HSE06 gives the (11-20) Cd<sub>3</sub>STe<sub>2</sub> surface (space group P3m1, no. 156) (t<sub>film</sub> = 6.6 Å) a theoretical lowest direct bandgap of 2.312 eV.
N12-SX predicts that the (100) SnAg2BeSe4 surface (space group #82) (film thickness 5.9 Å) has a theoretical lowest direct bandgap of 0.860 eV.
In the lab, bulk SiSbTe3 (R-3) shows a band gap of 0.6 eV (powder, optical absorption edge). optPBE-vdW gives a 2D form of SiSbTe3 (space group #148) (2 layers thick) a theoretical lowest direct bandgap of 1.049 eV.
OFR2 predicts that the (100) surface of ZrNbNO3 (space group P21) (14.9 Å film) has a theoretical lowest direct bandgap of 2.660 eV.
HISS gives a 2D slab of ZrSn<sub>4</sub>S<sub>10</sub> (space group C2/m, no. 12) (layer number N = 1) a theoretical lowest direct bandgap of 2.612 eV and a hole effective mass (harmonic mean over directions) of 0.384 m_e.
Experiment gives TiSe2 (P-3c1) a band gap of 0.11 eV (film, 2 layers, 10 K, ARPES). HISS predicts that the (001) face of TiSe<sub>2</sub> (titanium(IV) selenide) (space group Fd-3m, no. 227) (t<sub>film</sub> = 7.5 Å) has a theoretical lowest direct bandgap of 0.786 eV.
HSE06 gives full-Heusler TiRu<sub>2</sub>Si a theoretical lowest direct bandgap of 1.249 eV.
HSEsol predicts that Sn2Ge2S3Se5 (space group Pm) has a theoretical lowest direct bandgap of 1.154 eV.